First-principles data

Q: What does DFT-LDA give for AlInZr₂ (P4/mmm) (-0.5% biaxial strain parallel to (100))?
A: The volume per atom is 19.3 A^3/atom.

Q: What does PET-OMat-S (machine-learned potential) give for CaSrO₄ (C2)?
A: The Voigt–Reuss–Hill shear modulus is 37.77 GPa, the modulus of elasticity (Hill average) is 97.63 GPa, the polycrystalline Poisson's ratio ν (Hill average) is 0.292, the aggregate compressional wave velocity VP is 5.905 km s⁻¹, the vt (polycrystal) is 3.198 km s⁻¹ and the Debye temperature (elastic) is 437.1 K.

Task: estimate the DFT (PBEsol) result for AgF₂ (P2₁/c) ((001) plane strained biaxially by +1%, remaining dimensions unchanged) (remark: without LO-TO splitting).
Answer: top zone-centre optical mode 461 cm-1

In the lab, unstrained Cu (Fm-3m) shows a band gap of 0 eV (a metal, no gap).
Q: What does HSEsol give for Cu (Fm-3m) (+1.8% shear strain between [001] and [110])?
A: The calculated VBM–CBM gap is 0.00 eV.

Q: What does PET-OMAD-S (machine-learned potential) give for InLuY₂Mg₂ (P3̄m1) (-0.75% biaxial strain parallel to (0001))?
A: The volume per atom is 25.1 A^3/atom.

Task: estimate the PET-OMAD-S+D3(BJ) (machine-learned potential) result for Al₅In₂Sb₄As₃ (R3m) (pressure: 2 GPa).
Answer: volume per atom 26.2 A^3/atom

Q: What does HSE06 hybrid DFT give for Al₃B₂P₃As₂ (R3m) (+0.75% biaxial strain parallel to (0001))?
A: The out-of-plane strain ε⊥ for the (0001) orientation is -0.310 %.

Q: What does DFT (PBEsol) give for A15 IrV₃ (+2.4% biaxial strain parallel to (111)) (remark: without LO-TO splitting)?
A: The top zone-centre optical mode is 318 cm-1.